Within r²SCAN, AlSr₃As₃ in Cmce (-1.5% uniaxial strain along [100]) is found to have a mean atomic volume of 29 Å3/atom. Experimentally, unstrained AlSr3As3 (Cmce) has a volume of 28.48 Å³/atom (200 K, diffraction).

Within DFT-LDA, ScYN₂ in P4/mmm is found to have a mean atomic volume of 13 Å3/atom.